At the PET-OMat-S (machine-learned potential) level, Ga3Al2As5 in R3m shows a lowest Γ-point phonon frequency excluding acoustic modes (imaginary reported as negative) of 43.28 cm-1.
According to PET-OMat-S+D3(BJ) (machine-learned potential), YIn2GaO6 in R3 (+1% uniaxial strain along [1-100]) has a total energy per atom referenced to zero strain of 0.595 meV per atom and a σ_uniaxial (tensile > 0) of 1.599 GPa.
At the MACE-MPA-0 (machine-learned potential) level, TiTaSiGe in Pmmn (+2.4% biaxial strain in the (100) plane) shows a volume per atom of 16.2 Å^3/atom.
According to PET-OMat-S (machine-learned potential), Mg3Cd3SeTe5 in P3m1 (+4.5% shear strain between [11-20] and [1-100]) has a total energy per atom referenced to zero strain of 2.711 meV per atom and a shear stress σs of 0.564 GPa.
Measurements on BAs (F-43m) find a = 4.777 Å and a density of 5.22 g/cm³ (zincblende, 300 K). According to PBEsol, cubic BAs in F-43m has a lattice parameter along the a axis of 4.781 Å, a theoretical density of 5.212 g/cm^3 and an average nearest-neighbor distance ⟨dNN⟩ of 2.070 Å.
According to r2SCAN+rVV10, CuIn2SnO6 in P-6m2 (at 10 GPa) has a largest single-site spin moment (m_max) of 0.718 Bohr magnetons.
According to PBE, Sr3NbRu2O9 in Cmmm has a magnetic moment per atom of 0.19 μ_B/atom.
When Sn (Fd-3m) is measured, the Debye temperature is 210 K (gray, calorimetric, low-temperature limit). When Sn (I41/amd) is measured, the Poisson's ratio is 0.36, the Knoop hardness is 7.2 kgf/mm² (polycrystal, 25 g load) and the longitudinal speed of sound is 3.32 km/s (polycrystal, 295 K). When Sn (β-Sn (white), I41/amd) is measured, the transverse speed of sound is 1650 m/s (293 K). According to r2SCAN, gray tin (tin) has a Poisson's ratio νH in the Hill approximation of 0.255, a Vickers hardness (empirical model) of 3.860 GPa, a speed of sound (longitudinal, polycrystalline) of 3.723 km s⁻¹, a polycrystalline transverse sound velocity of 2.136 km s⁻¹ and a Debye temperature from elastic wave velocities of 215.6 K.
Experiment gives TiN (Fm-3m) a bulk modulus of 277 GPa. According to r2SCAN, rock-salt TiN in Fm-3m has a bulk elastic modulus of 295 GPa.
According to GFN1-xTB (tight binding), a sheet of C has a lowest Γ-point phonon frequency excluding acoustic modes (imaginary reported as negative) of 767.4 cm-1.
At the LDA (VWN) level, RhAl2 in Fm-3m shows a calculated band gap of 0.00 eV.
According to PBEsol, hafnium titanate in I41md (+1.5% biaxial strain in the (001) plane) has a volume per atom of 11.7 Å^3/atom.
At the Tersoff (force field) level, zinc-blende SiGe shows a polycrystalline shear modulus in the Voigt-Reuss-Hill approximation of 56.96 GPa, a polycrystalline Young's modulus (Hill) of 140.1 GPa, a ΔE relative to Imm2 of 1.27 meV per atom, a Poisson's ratio νH in the Hill approximation of 0.230, a Vickers hardness (empirical model) of 8.601 GPa and a speed of sound (longitudinal, polycrystalline) of 6.424 km s⁻¹.
At the r2SCAN level, Cd2Co3O5 in I-4m2 shows a calculated band gap of 0.00 eV.
At the rev-vdW-DF2 level, WMo3Se4Te4 in Pm (+2.25% biaxial strain in the (001) plane, other dimensions held) shows an average nearest-neighbor distance ⟨dNN⟩ of 2.621 Å, a distance from tungsten to the closest atom in its first coordination shell of 2.562 Å and a longest W–neighbour distance in the first coordination sphere of 2.743 Å.
At the MACE-MPA-0 (machine-learned potential) level, TiSi2O6 in C222 (at 4 GPa) shows a volume per atom of 15.4 Å^3/atom.
According to PBE+U, Gd2Eu3Al5 in Pmmn has a lattice parameter along the a axis of 5.761 Å, a unit-cell parameter b of 9.392 Å and a length of lattice vector c of 9.824 Å.
At the r2SCAN level, KSrCO3F in P-6m2 (+4.5% uniaxial strain along [0001]) shows a total energy per atom referenced to zero strain of 8.826 meV per atom and a σ_uniaxial (tensile > 0) of 3.640 GPa.
At the PET-OMAD-S (machine-learned potential) level, Sn2STe in Pm (+1.5% biaxial strain in the (010) plane) shows a mean biaxial stress (tension positive) of 0.704 GPa.
At the r2SCAN+D3(BJ) level, Na4SiGeO6 in Cm (at 3 GPa) shows a calculated minimum direct energy gap of 4.278 eV.
At the PBE level, Ta3Ni2Si in Fd-3m (at 2.5 GPa) (remark: doubtful: the average over energy may be far from the value at the Fermi level itself, and can even change the other way) shows a D(E) averaged from about 0.4 eV below to about 0.4 eV above EF of 0.833 states/eV per atom.
According to optB88-vdW, WMo2ReS8 in P3m1 (-2% biaxial strain in the (0001) plane) has a magnetic moment per atom of 0.00 μ_B/atom.
At the PBEsol level, CuGaSSe in Cc (at 4 GPa) shows a hole eff. mass (directional harmonic avg.) of 0.254 mₑ.
According to GFN1-xTB (tight binding), tungstenite (tungsten disulphide) in P63/mmc (remark: doubtful: it relaxed to a cell whose proportions differ from the given one's by over 8%) has a lowest Γ-point phonon frequency excluding acoustic modes (imaginary reported as negative) of 23.66 cm-1.
At the PBEsol level, K2Al3Ga3 in R3m (on the lattice of K2In3Ga3) shows a D(E) averaged from about 0.2 eV below to about 0.2 eV above EF of 0.274 states/eV per atom.
According to r2SCAN, B2 NiMn (at 4 GPa) has a DOS(EF) of 0.541 states/eV per atom, an average electron speed at the Fermi level of 4.475 10⁵ m/s, a spin polarisation in the vicinity of the Fermi level of -46.10 % and a largest single-site spin moment (m_max) of 3.805 Bohr magnetons.
At the PBEsol level, FeCo2Si in Fm-3m (-0.5% biaxial strain in the (001) plane) shows a theoretical density of 7.791 g/cm^3, an average nearest-neighbor distance ⟨dNN⟩ of 2.408 Å, a distance from silicon to the closest atom in its first coordination shell of 2.408 Å, a longest Si–neighbour distance in the first coordination sphere of 2.408 Å and a lattice strain Δd/d0 of the (001) planes of 0.789 %.
At the PBEsol level, HfSn3O6 in P4/mmm (remark: without LO-TO splitting) shows a top zone-centre optical mode of 777 cm-1.
According to PBEsol, Nb2S5 in Pmmn has a calculated band gap of 0.48 eV.
At the PET-MAD-S 1.6 (machine-learned potential) level, ScBP2 in C2/m shows a bulk elastic modulus of 104 GPa.
At the PBE+D3 level, Mg2SiGeN4 in Pc (+0.75% biaxial strain in the (010) plane) shows a total energy per atom referenced to zero strain of 1.220 meV per atom and a mean biaxial stress (tension positive) of 2.233 GPa.
At the MACE-MPA-0 (machine-learned potential) level, Mg3ZnO4 in Cmmm (-1% biaxial strain in the (001) plane) (remark: without LO-TO splitting) shows a top zone-centre optical mode of 544 cm-1.